DFT results

Task: estimate the GGA-PBEsol result for Sc4PtAg3 (P4/mmm, no. 123) (remark: without LO-TO splitting).
Answer: highest zone-center phonon frequency 249 cm-1

Task: estimate the HSE result for ordered Cd0.25Hg0.75S0.5Te0.25Se0.25 (Imm2, no. 44) (Imm2 chemical order, 100% hetero-pairs) (remark: doubtful: it includes the strain energy of another functional's geometry).
Answer: energy relative to the Amm2 order -10.07 meV/atom

Task: estimate the HSE03 result for Ni2AgCu5 (C2/m, no. 12).
Answer: net magnetic moment 0.19 μB/atom

Q: What does r²SCAN give for Cs2NaSmCl6 (Fm-3m, no. 225) (external pressure of 6 GPa)?
A: The theoretical band gap is 0.00 eV.
In the lab, Cs2NaSmCl6 (Fm-3m) shows an optical gap of 4.71 eV (nanostructure, UV-vis absorption).

Q: What does GGA-PBEsol give for chalcopyrite CuAlS2 (biaxially strained by +2% in the (110) plane)?
A: The volume is 18.5 Å³/atom.
In experiments on unstrained CuAlS2 (I-42d), the volume is 18.38 Å³/atom (diffraction).

Q: What does GGA-PBEsol give for ordered SrCd0.5Zn0.5OSe (P3m1, no. 156) (with the lattice vectors of Sr2CdZnO2S2)?
A: The elastic constant C13 is 62.92 GPa, the elastic constant C33 is 97.35 GPa, the elastic constant C44 is 32.62 GPa, the Poisson's ratio (Hill average) is 0.347, the longitudinal speed of sound in a polycrystal is 4.606 km/s and the transverse speed of sound in a polycrystal is 2.231 km/s.

Task: estimate the HSE result for Li4UO5 (I4/m, no. 87) (remark: doubtful).
Answer: hole mass (harmonic mean over directions) 4.114 m_e

Q: What does PET-OMAD-S (machine-learned potential) give for GeGa2S4 (I-4m2, no. 119)?
A: The volume is 18.5 Å³/atom.